As1 N9 [No. 14] was studied in r²SCAN+rVV10, where its bulk modulus equals 15 GPa.

Within r2SCAN meta-GGA, Al1 Pd4 Si1 [No. 26] is found to have a bulk modulus of 166 GPa.

Within r2SCAN meta-GGA, Al1 Fe5 Si4 [No. 166] is found to have a bulk modulus of 264 GPa.

Cu2 Ge1 Se4 [No. 121] was studied in r2SCAN meta-GGA, where its bulk modulus equals 40 GPa.

Within r2SCAN meta-GGA, B1 Mo1 Nb1 [No. 63] is found to have a bulk modulus of 256 GPa.

Ca1 Mg2 P2 [No. 164] was studied in r2SCAN meta-GGA, where its bulk modulus equals 61 GPa.

Within r²SCAN+rVV10, Ge2 P2 S6 [No. 7] is found to have a bulk modulus of 18 GPa.

Os1 Si16 Ti15 [No. 8] was studied in r2SCAN meta-GGA, where its bulk modulus equals 159 GPa.

Ge2 Ni1 Pd1 [No. 26] was studied in r2SCAN meta-GGA, where its bulk modulus equals 143 GPa.

Within r2SCAN meta-GGA, Pb3 Y5 [No. 193] is found to have a bulk modulus of 62 GPa.

Within r²SCAN+U, Fe1 Lu7 O32 W8 [No. 1] is found to have a bulk modulus of 154 GPa.

Gd1 Ir1 Sb1 [No. 62] was studied in r²SCAN+rVV10, where its bulk modulus equals 137 GPa.

Within r²SCAN+U, Ca2 Fe7 O11 [No. 12] is found to have a bulk modulus of 167 GPa.

Within r²SCAN+rVV10, Ag5 Ba1 [No. 191] is found to have a bulk modulus of 69 GPa.

Ag2 Ge1 S4 Zn1 [No. 31] was studied in r²SCAN+rVV10, where its bulk modulus equals 67 GPa.

Within r2SCAN meta-GGA, Au2 Mg3 Zn1 [No. 164] is found to have a bulk modulus of 78 GPa.

Ba4 Nb4 O11 [No. 123] was studied in r2SCAN meta-GGA, where its bulk modulus equals 162 GPa.

Within r2SCAN meta-GGA, Ca2 In3 Pd1 [No. 8] is found to have a bulk modulus of 54 GPa.

Within r2SCAN meta-GGA, Ni3 Sc2 Si4 [No. 64] is found to have a bulk modulus of 158 GPa.

Within r2SCAN meta-GGA, O5 Pd2 Sr3 [No. 71] is found to have a bulk modulus of 114 GPa.

Within r2SCAN meta-GGA, Ca2 Cl1 P1 [No. 166] is found to have a bulk modulus of 39 GPa.

C1 Gd2 N6 Si4 [No. 14] was studied in r2SCAN meta-GGA, where its bulk modulus equals 176 GPa.

Bi2 S1 Sc3 [No. 164] was studied in r2SCAN meta-GGA, where its bulk modulus equals 73 GPa.

As16 In15 Ta1 [No. 217] was studied in r²SCAN+rVV10, where its bulk modulus equals 61 GPa.

Within r2SCAN meta-GGA, OsSe2 [Pa-3] is found to have a bulk modulus of 172 GPa.

C1 Sn3 Zr5 [No. 193] was studied in DFT (PBEsol), where its bulk modulus equals 124 GPa.

Within r2SCAN meta-GGA, Al7 Mn1 N16 Ti8 [No. 2] is found to have a bulk modulus of 269 GPa.

Within r²SCAN+rVV10, beta′-arsenic(III) telluride is found to have a bulk modulus of 25 GPa. Measurements on As2Te3 (C2/m) find a bulk modulus of 24 GPa (powder, high-pressure X-ray diffraction).

Within r²SCAN+U, α-NaVO3 [C2/c] is found to have a bulk modulus of 37 GPa.

Cd4 S5 Zn1 [No. 160] was studied in r²SCAN+rVV10, where its bulk modulus equals 65 GPa.

Within r2SCAN meta-GGA, Al7 Cu24 Pd1 [No. 44] is found to have a bulk modulus of 155 GPa.

Au1 F48 Sb7 Te16 [No. 1] was studied in r²SCAN+rVV10, where its bulk modulus equals 26 GPa.